Simulation summary

r2SCAN with independent particles and HSE06's gap gives CuAlTe2 (copper aluminum ditelluride) [I-42d] (gap: HSE06, wavelength: 800, thickness: 500) a variation of the optical absorption onset with polarisation of 0.07 eV, an abs. coeff. (800 nm) of 0.00 per μm, a maximum theoretical power conversion efficiency (PCE) of a solar absorber layer 500 nm thick of 15.8 % and an ε∞ (IPA) of 7.96.
r2SCAN+rVV10 predicts that defect stannite cadmium indium telluride has an ε(0) of 11.7.
r²SCAN predicts that AgReO4 [P-1] has a crystallographic density Dx of 5.55 g/cm3 and an E_coh per atom of 5.02 eV atom⁻¹. Experimentally, AgReO4 (I41/a) has a density of 7.05 g/cm³ (298 K).
r²SCAN gives CdCs2HgPt [Immm] an average volume per atom of 34.3 Å³/atom.
r2SCAN, from the Fermi surface gives Ag2BaSb2 [P4/nmm] a directionally averaged Drude plasma energy of 4.13 eV.
HSE06 gives Br2NiS2Sn [R-3m] a calculated energy band gap of 2.41 eV.
r²SCAN predicts that GaO(OH) (gallium oxyhydroxide) [R3m] has an average volume per atom of 8.8 Å³/atom. In experiments on GaO(OH) (Pnma), the volume is 8.19 Å³/atom (diffraction).
r2SCAN+rVV10 gives Au2BiCs4P [Amm2] a highest nuclear quadrupole resonance frequency of ²⁰⁹Bi of 63.1 MHz.
r²SCAN predicts that Ag2Si2Yb [I4/mmm] has an average volume per atom of 18.5 Å³/atom.
r2SCAN+rVV10 predicts that Rb2S4Zr [Pbca] has a calculated direct band gap of 2.25 eV.
r²SCAN predicts that ThCu2P2 [P-3m1] has a crystallographic density Dx of 7.74 g/cm3, a formation energy ΔEcp relative to the most competing phases of 27 meV/atom and an E_coh per atom of 4.98 eV atom⁻¹.
r²SCAN predicts that Li3Si [Fm-3m] has an average volume per atom of 14.6 Å³/atom.